When InBaP (I4₁md) (pressure: 3 GPa) is calculated with DFT (PBEsol), the lattice constant a is 4.688 Å, the c lattice constant is 14.81 Å, the density is 5.779 g cm⁻³, the average nearest-neighbor distance ⟨d_NN⟩ is 2.784 Å, the distance from barium to the closest atom in its first coordination shell is 3.296 Å and the largest Ba–ligand distance in the first coordination shell is 3.593 Å. Experimentally, AlTlF4 (P4/mmm) has a = 3.62, c = 6.38 Å (H0_8) and a density of 6.09 g/cm³ (tetragonal). When AlTlF₄ (P4/mmm) is calculated with DFT (PBEsol), the lattice constant a is 3.646 Å, the c lattice constant is 6.320 Å, the density is 6.075 g cm⁻³, the average nearest-neighbor distance ⟨d_NN⟩ is 1.987 Å, the distance from aluminum to the closest atom in its first coordination shell is 1.785 Å and the largest Al–ligand distance in the first coordination shell is 1.823 Å. When Ga₂PAs (Pmc2₁) (uniaxially strained by +3.6% along [010]) is calculated with DFT (PBE), the lattice constant a is 3.931 Å, the unit-cell parameter b is 7.112 Å, the c lattice constant is 6.498 Å, the density is 4.486 g cm⁻³, the average nearest-neighbor distance ⟨d_NN⟩ is 2.425 Å and the distance from gallium to the closest atom in its first coordination shell is 2.403 Å. When Hf2ZrCN2 (Imm2) is calculated with DFT-LDA, the lattice constant a is 3.202 Å, the unit-cell parameter b is 4.520 Å, the c lattice constant is 9.618 Å, the density is 11.65 g cm⁻³, the average nearest-neighbor distance ⟨d_NN⟩ is 2.242 Å and the distance from zirconium to the closest atom in its first coordination shell is 2.260 Å. We ran DFT (PBEsol) on InCuF₄ (R3̄m) and found that its lattice constant a is 3.791 Å, its c lattice constant is 17.58 Å, its density is 5.792 g cm⁻³ and its average nearest-neighbor distance ⟨d_NN⟩ is 2.192 Å. When CuAsBr₄ (C2/m) (pressure: 1.5 GPa) is calculated with PBE+D3(BJ), the lattice constant a is 12.06 Å, the unit-cell parameter b is 3.724 Å, the c lattice constant is 6.570 Å, the density is 5.213 g cm⁻³, the average nearest-neighbor distance ⟨d_NN⟩ is 2.625 Å and the distance from bromine to the closest atom in its first coordination shell is 2.592 Å. We ran DFT (PBE) on CuPt-ordered GaAlAs2 (R3m) (+2% biaxial strain in the (0001) plane) and found that its lattice constant a is 4.141 Å, its c lattice constant is 19.71 Å, its density is 4.196 g cm⁻³, its average nearest-neighbor distance ⟨d_NN⟩ is 2.490 Å, its distance from arsenic to the closest atom in its first coordination shell is 2.484 Å and its largest As–ligand distance in the first coordination shell is 2.524 Å. When Ni₅Cu₃ (I4/mmm) is calculated with DFT (PBE), the lattice constant a is 5.013 Å, the c lattice constant is 7.154 Å, the density is 8.943 g cm⁻³ and the average nearest-neighbor distance ⟨d_NN⟩ is 2.506 Å. When Ga₄In₂PAs₅ (Pm) ((001)-plane biaxial strain: +2.4%) is calculated with DFT (PBE), the lattice constant a is 7.356 Å, the unit-cell parameter b is 4.242 Å, the c lattice constant is 10.02 Å, the density is 4.857 g cm⁻³, the average nearest-neighbor distance ⟨d_NN⟩ is 2.502 Å and the distance from arsenic to the closest atom in its first coordination shell is 2.488 Å. When unstrained PbSnO3 (phase not stated) is measured, the density is 8.1 g/cm³. We ran DFT-LDA on PbSnO₃ (Amm2) ((001)-plane biaxial strain: -3.6%) and found that its lattice constant a is 3.880 Å, its unit-cell parameter b is 5.513 Å, its c lattice constant is 5.945 Å, its density is 9.767 g cm⁻³, its average nearest-neighbor distance ⟨d_NN⟩ is 2.058 Å and its distance from oxygen to the closest atom in its first coordination shell is 1.959 Å. In the lab, CsI (Pm-3m) shows a = 4.57 Å (298 K) and a density of 4.51 g/cm³ (cubic, 298 K). When CsCl-type CsI (Pm3̄m) is calculated with r2SCAN meta-GGA, the lattice constant a is 4.614 Å, the density is 4.393 g cm⁻³ and the average nearest-neighbor distance ⟨d_NN⟩ is 3.996 Å. We ran r2SCAN meta-GGA on NbTi₄N₅ (C2/m) ((010)-plane biaxial strain: +1%) and found that its lattice constant a is 10.14 Å, its unit-cell parameter b is 2.996 Å, its c lattice constant is 7.496 Å, its density is 5.942 g cm⁻³, its average nearest-neighbor distance ⟨d_NN⟩ is 2.120 Å and its distance from titanium to the closest atom in its first coordination shell is 2.102 Å. When AlGaIn₂Sb₄ (Cm) ((001)-plane biaxial strain: +1.5%) is calculated with DFT (PBE), the lattice constant a is 15.28 Å, the unit-cell parameter b is 4.610 Å, the c lattice constant is 7.803 Å, the density is 5.002 g cm⁻³, the average nearest-neighbor distance ⟨d_NN⟩ is 2.753 Å and the distance from aluminum to the closest atom in its first coordination shell is 2.700 Å. Experimentally, FeBaO3 (cubic perovskite, Pm-3m) has a = 3.97 Å (powder). Experimentally, FeBaO3 (perovskite type) has a density of 6.303 g/cm³ (X-ray cell volume). We ran DFT (PBEsol) on cubic FeBaO₃ (non-spin-polarized) and found that its lattice constant a is 3.859 Å, its density is 6.968 g cm⁻³ and its average nearest-neighbor distance ⟨d_NN⟩ is 2.089 Å. We ran r2SCAN+D3(BJ) on PtSeS (P3m1) ((0001)-plane biaxial strain: +1.5%) and found that its lattice constant a is 3.689 Å, its c lattice constant is 15.09 Å, its density is 8.572 g cm⁻³, its average nearest-neighbor distance ⟨d_NN⟩ is 2.459 Å, its distance from sulfur to the closest atom in its first coordination shell is 2.421 Å and its largest S–ligand distance in the first coordination shell is 2.431 Å. When SiC₄ (R3m) ((0001)-plane biaxial strain: -2%) is calculated with DFT (PBE), the lattice constant a is 2.721 Å, the c lattice constant is 34.31 Å, the density is 3.447 g cm⁻³, the average nearest-neighbor distance ⟨d_NN⟩ is 1.611 Å, the distance from carbon to the closest atom in its first coordination shell is 1.533 Å and the largest C–ligand distance in the first coordination shell is 1.846 Å. We ran r2SCAN meta-GGA on Ru₂GeSi (P4/mmm) ((110)-plane biaxial strain: -1%) and found that its lattice constant a is 2.960 Å, its c lattice constant is 5.894 Å, its density is 9.744 g cm⁻³, its average nearest-neighbor distance ⟨d_NN⟩ is 2.528 Å, its distance from ruthenium to the closest atom in its first coordination shell is 2.514 Å and its largest Ru–ligand distance in the first coordination shell is 3.045 Å. When Mn₂YGeC (Cmcm) (non-spin-polarized) is calculated with DFT (PBEsol), the lattice constant a is 3.861 Å, the unit-cell parameter b is 10.38 Å, the c lattice constant is 6.748 Å, the density is 6.964 g cm⁻³ and the average nearest-neighbor distance ⟨d_NN⟩ is 2.077 Å. When V₁₁Er₃B₄ (P6/mmm) is calculated with DFT (PBE), the lattice constant a is 5.409 Å and the c lattice constant is 10.23 Å. We ran DFT (PBE) on Zn₄CdSe₅ (I4̄m2) (uniaxially strained by -0.8% along [110]) and found that its lattice constant a is 4.101 Å, its c lattice constant is 29.37 Å, its density is 5.168 g cm⁻³, its average nearest-neighbor distance ⟨d_NN⟩ is 2.506 Å, its distance from cadmium to the closest atom in its first coordination shell is 2.658 Å and its largest Cd–ligand distance in the first coordination shell is 2.658 Å. When PtIrMn₆ (P6̄m2) is calculated with DFT (PBE), the lattice constant a is 5.197 Å, the c lattice constant is 4.040 Å, the density is 12.60 g cm⁻³, the average nearest-neighbor distance ⟨d_NN⟩ is 2.434 Å, the distance from iridium to the closest atom in its first coordination shell is 2.591 Å and the largest Ir–ligand distance in the first coordination shell is 2.602 Å. We ran PBE+D3(BJ) on ZrPCl (P3m1) ((0001)-plane biaxial strain: -1.6%) and found that its lattice constant a is 3.603 Å, its c lattice constant is 5.961 Å, its density is 3.906 g cm⁻³, its average nearest-neighbor distance ⟨d_NN⟩ is 2.564 Å, its distance from zirconium to the closest atom in its first coordination shell is 2.493 Å and its largest Zr–ligand distance in the first coordination shell is 2.704 Å. In the lab, Al2Ti5C3 (R-3m) shows a = 3.064, c = 48.23 Å (powder, X-ray diffraction). We ran DFT (PBEsol) on Al₂Ti₅C₃ MAX phase and found that its lattice constant a is 3.047 Å, its c lattice constant is 48.18 Å, its density is 4.236 g cm⁻³ and its average nearest-neighbor distance ⟨d_NN⟩ is 2.243 Å. We ran PBE+U on Sr2BiCrO5 (Ima2) and found that its lattice constant a is 15.70 Å, its unit-cell parameter b is 6.260 Å and its c lattice constant is 6.424 Å. When AlGa₂PAs₂ (I4̄m2) is calculated with DFT (PBE), the lattice constant a is 4.005 Å, the c lattice constant is 16.99 Å, the density is 4.233 g cm⁻³ and the average nearest-neighbor distance ⟨d_NN⟩ is 2.440 Å. We ran DFT (PBE) on WSiC₂ (P3m1) and found that its lattice constant a is 3.115 Å, its c lattice constant is 11.15 Å, its density is 8.362 g cm⁻³, its average nearest-neighbor distance ⟨d_NN⟩ is 1.947 Å, its distance from tungsten to the closest atom in its first coordination shell is 2.018 Å and its largest W–ligand distance in the first coordination shell is 2.120 Å. When MnCoGeSi11 (P21) is calculated with DFT (PBE), the lattice constant a is 6.434 Å, the unit-cell parameter b is 4.914 Å, the c lattice constant is 13.41 Å and the conventional-cell β is 90.20 °. We ran DFT (PBE) on PbCsBrCl₂ perovskite (P4/mmm) and found that its lattice constant a is 5.721 Å, its c lattice constant is 6.035 Å, its density is 4.128 g cm⁻³ and its average nearest-neighbor distance ⟨d_NN⟩ is 3.129 Å. Experiment gives NiSi (Pnma) a = 5.175, b = 3.332, c = 5.609 Å (diffraction, on the paper's own axes) and a density of 5.99 g/cm³. When B31 NiSi is calculated with DFT (PBE), the lattice constant a is 5.145 Å, the unit-cell parameter b is 3.389 Å, the c lattice constant is 5.607 Å, the density is 5.896 g cm⁻³ and the average nearest-neighbor distance ⟨d_NN⟩ is 2.286 Å. When LiC6 (P6/mmm) is measured, a = 4.32, c = 3.7 Å (in situ neutron powder diffraction). When LiC6 (P6/mmm) is calculated with DFT (PBEsol), the lattice constant a is 4.310 Å, the c lattice constant is 3.657 Å, the density is 2.230 g cm⁻³, the average nearest-neighbor distance ⟨d_NN⟩ is 1.561 Å, the distance from lithium to the closest atom in its first coordination shell is 2.326 Å and the largest Li–ligand distance in the first coordination shell is 2.326 Å. When NiPtZr₂ (Amm2) ((001)-plane biaxial strain: -1.5%) is calculated with DFT (PBEsol), the lattice constant a is 4.074 Å, the unit-cell parameter b is 3.319 Å, the c lattice constant is 10.23 Å, the density is 10.47 g cm⁻³, the average nearest-neighbor distance ⟨d_NN⟩ is 2.688 Å and the distance from nickel to the closest atom in its first coordination shell is 2.674 Å. When Na2Li2OSe (R3m) (at 3 GPa) is calculated with DFT (PBEsol), the lattice constant a is 4.114 Å, the c lattice constant is 18.89 Å, the density is 2.785 g cm⁻³, the average nearest-neighbor distance ⟨d_NN⟩ is 2.256 Å, the largest Se–ligand distance in the first coordination shell is 2.672 Å and the dilatation ΔV/V is -6.920 %.